[vdW-DF2] boron monoarsenide (BAs) in P6_3/mmc, #194: volume per atom = 20.7 Å^3/atom [experiment: BAs (F-43m): volume = 13.63 Å³/atom (diffraction)]
[DFT-PBEsol] GeSiN2O in Cm, -1.5% biaxial strain in the (100) plane: volume per atom = 12.6 Å^3/atom
[PET-OMAD-S (machine-learned potential)] ordered Ga0.5Al0.5Sb in Cm, #8, ε_biax = -2% in the (001) plane: volume per atom = 22.3 Å^3/atom
[DFT (LDA)] AsGa2AlN4 in P-4m2, #115: volume per atom = 11.8 Å^3/atom
[DFT (LDA)] Zr2PbBaO6 in P4/mmm, #123: volume per atom = 14.2 Å^3/atom
[DFT-r2SCAN] Zn2Sn3MgO6 in P3m1, #156: volume per atom = 16.4 Å^3/atom
[PET-OMat-S (machine-learned potential)] PtMn3 in P6_3/mmc, #194, ε_[1-100] = +3%, uniaxial: volume per atom = 12.3 Å^3/atom [experiment: unstrained PtMn3 (Pm-3m): volume = 14.08 Å³/atom (diffraction)]
[PBE+U] Fe7CoCr4O16 in P-4m2: volume per atom = 11.1 Å^3/atom
[PW91] half-Heusler CuMgSb: volume per atom = 20.3 Å^3/atom [experiment: volume = 19.55 Å³/atom (diffraction)]
[SevenNet-l3i5 (machine-learned potential)] Rb2KInF6 in Fm-3m, +3.6% biaxial strain in the (001) plane: volume per atom = 21.4 Å^3/atom [experiment: unstrained Rb2KInF6 (Fm-3m): volume = 18.78 Å³/atom (298 K, diffraction)]
[DFT-PBEsol] SnN in Fm-3m, #225: volume per atom = 14.1 Å^3/atom
[PET-OMAD-S (machine-learned potential)] polar orthorhombic zirconium(IV) oxide: volume per atom = 11.2 Å^3/atom [experiment: volume = 11.28 Å³/atom (diffraction)]
[DFT-PBEsol] zinc-blende Si0.5Ge0.5 (remark: doubtful): volume per atom = 21.2 Å^3/atom
[PET-MAD-S 1.6 (machine-learned potential)] PdTi3Si4 in Pm, #6: volume per atom = 14.9 Å^3/atom
[SCAN] IrPt in R-3m: volume per atom = 14.2 Å^3/atom
[DFT-PBEsol] Si4C3Ge in Pm, #6, ε_biax = -2% in the (001) plane: volume per atom = 12.2 Å^3/atom
[DFT-PBE] Ga12VY4 in Im-3m, #229: volume per atom = 19.1 Å^3/atom
[MACE-MPA-0 (machine-learned potential)] Cu3KO2 in R-3m, #166: volume per atom = 17.5 Å^3/atom
[DFT-PBEsol] FeMnOS in R3m, #160: volume per atom = 11.7 Å^3/atom
[DFT-PBE] ordered Sn0.125Si0.875C in P3m1, #156: volume per atom = 11.2 Å^3/atom
[PET-OMat-S (machine-learned potential)] Nb4CN3 in P3m1, #156, P3m1 configuration, 25% heteroatomic pairs: volume per atom = 11.3 Å^3/atom
[PET-OMAD-S (machine-learned potential)] ordered Hf0.5Zr0.5Si2 in Pmma, #51, ε_biax = -0.5% in the (010) plane: volume per atom = 16.0 Å^3/atom
[DFT-PBEsol] Hf8N5 in P-4m2, #115, ε_[001] = +1.2%, uniaxial: volume per atom = 14.0 Å^3/atom
[DFT-PBE] V3Ta2Si3C in P6_3/mcm, #193: volume per atom = 13.5 Å^3/atom